ZrAuPb2 (space group P4/nmm); EAM (force field) (remark: doubtful: it relaxed to a cell whose proportions differ from the given one's by over 8%); bulk modulus B0 53 GPa
face-centered cubic Cu; PBE; bulk modulus B0 146 GPa; vs experiment: bulk modulus 140 GPa (293 K, soft)
KNaTa2O6 (space group P4/mmm); PBE; bulk modulus B0 192 GPa
RuRhCo2Al4 (space group Pmm2); PET-OMat-S (machine-learned potential); bulk modulus B0 184 GPa
CsCl-type RuSi, at a pressure of 4.5 GPa; PBE; bulk modulus B0 277 GPa
In2GaPSb2 (space group I-4m2); PBEsol; bulk modulus B0 52 GPa
fluorite-type PtSn2 (space group Fm-3m); r2SCAN; bulk modulus B0 105 GPa
Hg6Se5Te (space group P3m1); Stillinger-Weber (force field); bulk modulus B0 49 GPa
MgY2GeS6 (space group P-6m2); PET-MAD-S 1.6 (machine-learned potential); bulk modulus B0 63 GPa
MgTaO3 (space group Pm-3m); CHGNet 0.3.0 (machine-learned potential); bulk modulus B0 184 GPa
CeCo2SnGe (space group I4mm); PET-OMat-S (machine-learned potential); bulk modulus B0 95 GPa
Pb2HfZrO6 (space group R3m); MACE-MPA-0 (machine-learned potential); bulk modulus B0 126 GPa
ZrGeO4 (space group Pmc21); MACE-MPA-0 (machine-learned potential); bulk modulus B0 112 GPa; vs experiment: ZrGeO4 (I41/a): bulk modulus 238 GPa (high-pressure angle-dispersive powder X-ray diffraction)
HfN (space group Fm-3m), on the lattice of InN; PBE; bulk modulus B0 168 GPa; vs experiment: unstrained HfN (rock salt, Fm-3m): bulk modulus 306 GPa
Al2PAs (space group P3m1); PET-OMAD-S+D3(BJ) (machine-learned potential); bulk modulus B0 83 GPa
LaFe5 (space group P6/mmm); PET-OMat-S (machine-learned potential); bulk modulus B0 91 GPa